{"formula": "α-iron", "xc": "BEEF-vdW", "cell parameter a [angstrom]": 2.858, "lab value": "a = 2.87 Å (298 K)"}
{"formula": "ScCl3", "sg": "R-3", "xc": "PBE+D3", "cell parameter a [angstrom]": 6.351, "c [angstrom]": 17.708, "lab value": "a = 6.384, c = 17.78 Å (BiI3 type)"}
{"formula": "Cs2Hg3S4", "sg": "Ibam, No. 72", "xc": "AM05", "mean atomic volume [Å³/atom]": 29.9, "lab value": "volume 29.19 Å³/atom (293 K, diffraction)"}
{"formula": "GdIr2", "sg": "Fd-3m, No. 227", "xc": "vdW-DF2", "spin magnetic moment of Gd [μB]": 6.96}
{"formula": "bismuth telluroiodide (BiTeI)", "sg": "P3m1, No. 156", "case": "on the r2SCAN+rVV10 structure", "xc": "G0W0 from HSE06", "calculated direct band gap [eV]": 1.97, "lab value": "BiTeI (P-3m1): band gap 0.38 eV"}
{"formula": "L12 trinickel silicide", "xc": "B3LYP", "magnetization M [μB per atom]": 0.00}
{"formula": "rutile chromium dioxide", "sg": "P42/mnm, No. 136", "xc": "HSEsol", "cell parameter a [angstrom]": 4.336, "c [angstrom]": 2.898, "lab value": "a = 4.41 Å"}
{"formula": "cubic ZrO2", "sg": "Fm-3m", "xc": "revPBE+D3", "calculated direct band gap [eV]": 3.87, "lab value": "ZrO2 (monoclinic, P21/c): smallest direct gap 5.3 eV (electron energy loss spectroscopy)"}
{"formula": "berthierite (FeSb2S4)", "sg": "Pnma, No. 62", "xc": "rVV10", "longitudinal sound speed [km s⁻¹]": 4.21, "S-wave velocity VS [km s⁻¹]": 2.33, "Debye temperature [K]": 278, "lab value": "Debye temperature 247 K (orthorhombic berthierite, ceramic, calorimetric, heat capacity below 6 K)"}
{"formula": "sodium tungstate (Na2WO4)", "sg": "Fd-3m, No. 227", "xc": "r2SCAN+D3", "mean atomic volume [Å³/atom]": 13.2, "lab value": "volume 13.59 Å³/atom (298 K, diffraction)"}
{"formula": "2H-WSe2", "sg": "P63/mmc", "xc": "r2SCAN+rVV10", "mean atomic volume [Å³/atom]": 20.7, "lab value": "volume 20.26 Å³/atom (diffraction)"}
{"formula": "alpha-germanium", "xc": "r²SCAN", "longitudinal sound speed [km s⁻¹]": 5.26, "lab value": "longitudinal speed of sound 5.41 km/s"}
{"formula": "Cu2CoSnS4", "sg": "I-42m", "xc": "rVV10", "mean atomic volume [Å³/atom]": 20.0, "lab value": "volume 19.63 Å³/atom (diffraction)"}
{"formula": "niobium iron antimonide (NbFeSb)", "sg": "F-43m, No. 216", "xc": "LDA", "spin magnetic moment of Nb [μB]": 0.00, "spin magnetic moment of Fe [μB]": 0.00}
{"formula": "cubic cadmium telluride", "xc": "rVV10", "modulus of elasticity in shear (isotropic) [GPa]": 11.9, "tensile modulus (isotropic) [GPa]": 32.3, "ν (polycrystalline)": 0.353, "elastic tensor component C11 [GPa]": 46.1, "elastic tensor component C12 [GPa]": 32.1, "elastic tensor component C13 [GPa]": 32.1, "lab value": "shear modulus 14 GPa (polycrystal, 298 K), Young's modulus 36.52 GPa (cubic), Poisson's ratio 0.4, C11 53.5 GPa (cubic), C12 36.8 GPa (cubic, single crystal)"}
{"formula": "YGa", "sg": "Cmcm, No. 63", "xc": "r²SCAN", "formation energy from the elements [eV/atom]": -0.77, "lab value": "formation enthalpy -140 kJ/mol (powder, high-temperature direct synthesis calorimetry)"}
{"formula": "NaCl-type ytterbium telluride", "xc": "optB88-vdW", "formation energy from the elements [eV/atom]": -1.59}
{"formula": "SbAs", "sg": "R3m", "xc": "AM05", "cell parameter a [angstrom]": 4.052, "c [angstrom]": 10.592, "lab value": "a = 4.066, c = 10.889 Å (single crystal, 295 K, single-crystal X-ray diffraction)"}
{"formula": "Ti2AlC MAX phase", "xc": "vdW-DF2", "remark": "without LO-TO splitting", "highest Γ-point phonon frequency [1/cm]": 588}
{"formula": "zinc-blende aluminum phosphide", "sg": "F-43m, No. 216", "case": "on the r2SCAN structure", "xc": "r2SCAN with independent particles and r2SCAN's gap, where absorption reaches 1 per μm", "remark": "by direct transitions alone, 2.04 eV above the indirect gap", "calculated optical band gap energy [eV]": 3.97, "lab value": "band gap 2.45 eV (300 K, indirect)"}
{"formula": "γ'-molybdenum monocarbide", "sg": "P63/mmc, No. 194", "xc": "LDA", "mean atomic volume [Å³/atom]": 10.1}
{"formula": "barium manganese fluoride (BaMnF4)", "sg": "Cmc21, No. 36", "xc": "r2SCAN+U", "calculated electronic band gap [eV]": 4.17}
{"formula": "AlB2-type chromium diboride", "sg": "P6/mmm, No. 191", "xc": "revTPSS", "mean atomic volume [Å³/atom]": 7.6, "lab value": "volume 7.82 Å³/atom (diffraction)"}
{"formula": "1T-zirconium disulfide", "xc": "r2SCAN+rVV10", "εs": 29.8, "lab value": "static permittivity 34.5 (CdI2 type, in the basal plane, 298 K, from oscillator fit to reflectance, infrared reflectance)"}